Crystal, Space group, System, Theory, Remark, Result, measured
NiAgIn4, I422, "biaxial ε_∥ = +0.5%, (001) plane", DFT (PBE), -, volume per atom 21.2 Å3/atom, -
zincblende aluminium phosphide, -, "biaxial ε_∥ = +2%, (001) plane", GFN1-xTB (tight binding), -, strain energy per atom 5.016 meV atom⁻¹; mean in-plane stress σ_∥ (positive = tensile) 1.825 GPa, -
TiGeO4, P-421m, -, SevenNet-0 (machine-learned potential), -, volume per atom 10.3 Å3/atom, -
AuGaSe2, P3m1, lattice fixed to that of AuScSe2, DFT-LDA, doubtful, average Fermi velocity 3.598 10⁵ m/s, -
wurtzite cuprous chloride, P6_3mc, "biaxial ε_∥ = -1.5%, (0001) plane", DFT (PBE), -, volume per atom 19.8 Å3/atom, unstrained CuCl (P63mc): volume = 21.25 Å³/atom (diffraction)
Li16Sb2N8O, R-3, P = 3 GPa, PBE0@PBE, -, calculated lowest direct bandgap 4.425 eV, -
TaNb2VO10, Pm, -, WC, doubtful: it includes the strain energy of another functional's geometry, ΔH_f -2.57 eV per atom, -
nickel, -, -, DFT (PBEsol), -, D(E) averaged from about 0.2 eV below to about 0.2 eV above E_F 1.627 states/eV per atom; average Fermi velocity 2.924 10⁵ m/s; DOS spin polarization near E_F -79.27 %; Voigt–Reuss–Hill shear modulus 111.5 GPa; Young's modulus (Voigt–Reuss–Hill average) 287.7 GPa; elastic constant C11 320.5 GPa, "shear modulus = 79.3 GPa (cold drawn), Young's modulus = 210 GPa (approximate), C11 = 245 GPa (single crystal, 300 K)"